trigonal K₂GeF₆; DFT-r2SCAN; bulk modulus: 34 GPa
SbN₃Cl₄ (P2₁/c); r2SCAN+rVV10; bulk modulus: 11 GPa
AgFeV2O7 (P-1); DFT-r2SCAN; bulk modulus: 90 GPa
Ti₄Mn₂Si₅ (titanium manganese silicide) (Ibam); DFT-r2SCAN; bulk modulus: 152 GPa
TiGaSi (Cmcm); DFT-r2SCAN; bulk modulus: 126 GPa
Ni₉SiSb₂ (P4/mmm); DFT-r2SCAN; bulk modulus: 201 GPa
Mg₅NiO₆ (magnesium nickel oxide) (C2/m); DFT-r2SCAN; bulk modulus: 174 GPa
UIr₂Si₂ (uranium iridium silicide) (I4/mmm); DFT-r2SCAN; bulk modulus: 187 GPa
La6Fe11Al3 (I4cm); DFT-r2SCAN; bulk modulus: 60 GPa
NaSbTe2 (R-3m); DFT-r2SCAN; bulk modulus: 31 GPa
EuCu3O4 (Pm-3n); r2SCAN+U; bulk modulus: 164 GPa
rhombohedral AlLaO₃; DFT-r2SCAN; bulk modulus: 201 GPa [lab value: bulk modulus 177 GPa (rhombohedral perovskite, XRD)]
Al₂Te₃ (aluminum telluride) (Cc); r2SCAN+rVV10; bulk modulus: 30 GPa
Li₆Si₂O₇ (P4̄2₁m); r2SCAN+rVV10; bulk modulus: 90 GPa
LiH₂PO₃ (Pna2₁); DFT-r2SCAN; bulk modulus: 31 GPa
Y2AgAl3 (Cm); DFT-PBEsol; bulk modulus: 82 GPa
ZnTeO₄ (P2/c); r2SCAN+rVV10; bulk modulus: 156 GPa
Cu₃MgFe₂O₈ (copper magnesium iron oxide) (C2/m); r2SCAN+U; bulk modulus: 185 GPa
Rh₄GeSb₃ (Pm); DFT-r2SCAN; bulk modulus: 153 GPa
Gd₄Mo₄O₁₁ (gadolinium molybdenum oxide) (Pbam); DFT-r2SCAN; bulk modulus: 174 GPa
CsRh₂As₂ (cesium rhodium arsenide) (I4/mmm); r2SCAN+rVV10; bulk modulus: 57 GPa
YAlSe₃ (yttrium aluminum selenide) (Pm); DFT-r2SCAN; bulk modulus: 31 GPa
intermetallic Li₂Cu₅Zn₅ (C2/m); DFT-r2SCAN; bulk modulus: 101 GPa
Ni₃O₈ (R3̄); DFT-r2SCAN; bulk modulus: 145 GPa